formula	symmetry	case	theory	remark	highest zone-center phonon frequency [cm-1]	experimental value
Mo4W5	P-3m1	-	r²SCAN	without LO-TO splitting	257	-
ordered Si0.3Ge0.7	No. 160	+2% (0001) biaxial strain, out-of-plane dimension fixed	PET-OMat-S (machine-learned potential)	without LO-TO splitting	429	-
ordered Mg0.2Cd0.8S0.2Se0.8	No. 160	-	PBEsol	without LO-TO splitting	302	-
EuLa2Ga3	No. 123	-	PET-OMat-S (machine-learned potential)	without LO-TO splitting	119	-
LiCuGa2Se4	No. 121	uniaxial strain ∥ [100]: +1%	r²SCAN	without LO-TO splitting	380	-
Ca4Pt2FeNiN2	No. 139	+1.6% (001) biaxial strain, out-of-plane dimension fixed	PBEsol	without LO-TO splitting	870	-
Hg3Zn3SeTe5	P3m1	-	PET-MAD-S 1.6 (machine-learned potential)	without LO-TO splitting	193	-
ordered Hf0.5Ti0.5WO4	No. 44	-	PBEsol	without LO-TO splitting	750	-
Ca2AsH	No. 164	-	PBEsol	without LO-TO splitting	490	-
ZrS	No. 129	-	PET-OMat-S (machine-learned potential)	without LO-TO splitting	273	-
In2O3	No. 194	-	MACE-MPA-0 (machine-learned potential)	without LO-TO splitting	575	In2O3 (Ia-3): highest zone-centre phonon = 636 cm⁻¹ (at 10 K, by Raman spectroscopy, on a single crystal)
MoPt2-type CrNi2	Immm	-	PBEsol	without LO-TO splitting	288	-
C40 WSi2	-	under biaxial strain of -1% in the (10-10) plane	PBEsol	without LO-TO splitting	435	WSi2 (I4/mmm): highest zone-centre phonon = 450 cm⁻¹ (film, Raman scattering)
HgAlSCl	P3m1	-	vdW-DF3-opt2	without LO-TO splitting	577	-
ordered Ag2LiIn0.5Ga0.5	No. 123	-	r²SCAN	without LO-TO splitting	339	-
Zn2PbSeS3	No. 8	-	PET-MAD-S 1.6+D3(BJ) (machine-learned potential)	without LO-TO splitting	310	-
InAl5As3P3	No. 156	-3% (0001) biaxial strain, out-of-plane dimension fixed	HSE06	without LO-TO splitting	493	-
InAl2NP2	I-4m2	+1.5% shear strain between [100] and [001]	r²SCAN	without LO-TO splitting	497	-
O	No. 63	-	rVV10	without LO-TO splitting	1488	-
CaS3	No. 41	fixed SrS3 cell	HSE06	without LO-TO splitting	511	-
magnesiocoulsonite (MgV2O4)	-	under biaxial strain of +1% in the (001) plane	r²SCAN	not the ground state; doubtful: the result may have an error that comes from the set-up or the analysis; without LO-TO splitting	702	-
BaSnF6	No. 225	-	PBEsol	without LO-TO splitting	582	-
Pb7Sn3	No. 12	under biaxial strain of +1% in the (001) plane	r²SCAN	without LO-TO splitting	75	-
SrRuO3	I4/mcm	-1% uniaxial strain along [001]	r²SCAN	without LO-TO splitting	676	-